First-principles data

Ca2AgAtO6 in R3 was studied in r2SCAN, where its volume-normalized absorption cross section of a small nanosphere in water (400–700 nm) equals 15 μm²/μm³ and its volume-normalized absorption cross section of a small nanosphere in water (700–1350 nm) equals 12 μm²/μm³.
NpMn2 in Fd-3m was studied in r2SCAN, where its Np local moment equals -4.05 Bohr magnetons and its Mn local moment equals 3.32 Bohr magnetons. Experiment gives NpMn2 (Fd-3m) an ordered moment of 0.3 μB (Laves phase, polycrystal, for Np, 5 K, approximate, in applied field, neutron diffraction) and an ordered moment of 0.2 μB (cubic Laves phase (MgCu2 type), for Mn, neutron diffraction or Mössbauer).
Within r2SCAN, Mn2WSi in Fm-3m (remark: metallic, and in good metals electrons carry most of the heat) is found to have a K/G of 1.89, a compressional wave velocity of 6.74 km s⁻¹, a transverse speed of sound of 3.75 km s⁻¹, an average sound velocity of 4.18 km s⁻¹, a Debye temperature θD of 545 K and a minimal lattice thermal conductivity (k_min) of 1.5 W/m·K.
Within r2SCAN+U, MgV2O4 in P1 is found to have a volume of 10.6 Å3/atom. Experimentally, MgV2O4 (Fd-3m) has a volume of 10.66 Å³/atom (diffraction).
SrCdAs2O7 in P-1 was studied in r2SCAN, where its elastic stiffness C45 equals -0.7 GPa, its elastic stiffness C46 equals -1.6 GPa and its elastic stiffness C56 equals -2.4 GPa.
ordered RbCuSe0.5S0.5 in Amm2 was studied in r2SCAN+rVV10, where its splitting of the top two valence bands equals 0.20 eV.
Ca3Mg3InGa2 in P-62m was studied in r2SCAN, where its enthalpy of formation equals -0.39 eV atom⁻¹.
Within r2SCAN, double perovskite Ba2HoRuO6 is found to have an electron effective mass for density of states calculations of 1.5 m₀, a conduction band effective density of states Nc at 300 K of 4.6e+19 cm^-3, an energy separation to the next conduction band of the same spin of 0.51 eV, an effective hole mass of 2.6 m₀, a hole density-of-states effective mass of 3.4 m₀ and a VB effective density of states at 300 K of 1.5e+20 cm^-3.
Within r2SCAN, Zr5Fe4Pd in P4/mmm is found to have a ρλ product along the least favorable axis of 42.1 ×10⁻¹⁶ Ω m².
Y6Zn5Ga in Cmmm was studied in r2SCAN, where its imaginary part of the interband dielectric function at 0.5 eV equals 14, its imaginary part of the interband dielectric function at 0.75 eV equals 7.1, its imaginary part of the interband dielectric function at 1 eV equals 9.6, its imaginary part of the interband dielectric function at 1.25 eV equals 20, its imaginary part of the interband dielectric function at 1.5 eV equals 23 and its imaginary part of the interband dielectric function at 2 eV equals 19.
Within r2SCAN+rVV10 shifted to the HSE06 gap, Ta3SeCl7 in P3m1 is found to have a long-wavelength limit of the optical refractive index n∞ of 2.47, an electronic contribution to the dielectric constant of 6.12, a refractive index at a wavelength of 589 nm of 2.21, a birefringence in the long-wavelength limit of 0.363, a birefringence at 589 nm of 0.286 and a photon energy at which the direct absorption coefficient reaches 1 μm⁻¹ of 1.64 eV.
Within r2SCAN, K3Li2AlF9 in P-3m1 is found to have a principal EFG component Vzz at the Li site of -0.01 ×10²¹ V/m² and a principal EFG component Vzz at the Al site of 0.00 ×10²¹ V/m².